First-principles data

Ga3N2P in Imm2, No. 44, (100) face, 10.2 Å thick film
functional: r2SCAN+D3(BJ)
surface energy: 1.2 J/m²

pyrite-type SiN2
functional: GW (G0W0@r2SCAN)
calculated widest gap near the Fermi level: 7.136 eV
calculated gap between filled and empty levels: 7.136 eV

LaTaGe in P4/nmm, No. 129, (100) face, 6.1 Å thick film
functional: HSEsol
calculated band gap: 0.0 eV

Hf3TiPd2 in P4mm, No. 99, neutral palladium vacancy (V_Pd) (8-fold site), 24-site supercell
functional: PBEsol
density of states within about 0.4 eV of the Fermi level: 0.758 states/eV per atom

Ba2Sr2Ca3 in P-1, No. 2, (010) face, 17.0 Å thick film
functional: PBEsol
surface energy: 0.5 J/m²

ScPdCu in Cmcm, No. 63, neutral antisite scandium on the copper sublattice (Sc_Cu), 36-site supercell
functional: PBEsol
density of states within about 0.4 eV of the Fermi level: 0.622 states/eV per atom

Nb2Sn3 in Cmce, No. 64, (110) face, 11.2 Å thick film
functional: HSE06
calculated band gap: 0.0 eV

CaRuPd2Ga4 in R-3m, No. 166
functional: PBEsol
density of states within about 0.4 eV of the Fermi level: 0.398 states/eV per atom

InGaSe2 in Pmma, No. 51, two-dimensional crystal, 1-layer
functional: r2SCAN+D4
calculated smallest direct gap: 2.197 eV

Mg3Y3Pd2Au in P-62m, (10-10) surface, 6.4 Å film
functional: r²SCAN
surface energy: 1.2 J/m²

LuCo3B2 in P6/mmm, No. 191, substitutional zirconium on the lutetium site (Zr_Lu), 1-in-6 replacement
functional: PBEsol
substitution energy: -0.3 eV

MgLaYAl in F-43m
functional: MACE-MPA-0 (machine-learned potential)
remark: without LO-TO splitting
highest zone-center phonon frequency: 205 cm⁻¹

InGa3N4 in P3m1
functional: r2SCAN+D3(BJ)
calculated widest gap near the Fermi level: 1.009 eV
calculated gap between filled and empty levels: 1.009 eV
experimental value: In0.25Ga0.75N (alloy, wurtzite, P63mc): band gap 2.71 eV (film, spectroscopic ellipsometry)

HfVS2Te2 in P2/m, No. 10, substitutional antimony on the tellurium site (Sb_Te), 1-in-8 replacement
functional: PBEsol+DMFT
largest lasting moment of a d shell in the paramagnet: 1.576 μB
largest instantaneous moment of a d shell: 2.239 μB

La3Y5S8 in R-3m, No. 166, neutral hydrogen in an interstitial position (H_i), 32-site supercell
functional: PBEsol
density of states within about 0.4 eV of the Fermi level: 0.456 states/eV per atom

TiNbAu8 in P4/m
functional: SevenNet-l3i5 (machine-learned potential)
bulk modulus: 148 GPa

MgYAl in P-62m, No. 189
functional: PET-OMAD-S (machine-learned potential)
volume: 23 Å³ per atom

breyite (CaSiO3) in P-1
functional: SOGGA
formation energy: -3.0 eV per atom
experimental value: formation enthalpy -1631.5 kJ/mol (wollastonite, 298 K, assessed for consistency with phase equilibria)

CoPt2O6, (10-10)-oriented film, ~13 Å thick, indexed on the ordered crystal's axes, outermost O replaced by Se
functional: r²SCAN
work function: 5.6 eV

LaMnF5 in C2/c, No. 15, neutral fluorine vacancy (V_F) (next to 1 La and 1 Mn), 28-site supercell
functional: PBEsol
remark: not the ground state
largest spin moment on one atom: 4.299 μB

Ca2MgZn4Ge3 in P-4m2, neutral Ca vacancy, 30-atom cell
functional: r²SCAN
mean outward shift of the defect site's first shell of neighbours: -0.024 Å
largest shift of a host atom: 0.066 Å

Nb4InC2P in P-6m2, (11-20) surface, 8.0 Å film
functional: r²SCAN
work function: 3.8 eV

TaHf2S4TeSe in Cm, No. 8
functional: MS0
calculated band gap: 0.0 eV

TiCoNiZn in F-43m, Ir substituting for Co, 1 in 8
functional: PBEsol
lattice constant a: 5.784 Å
mean distance from the doped site to its 8 nearest neighbours: 2.563 Å
change in volume per atom: 1.400 %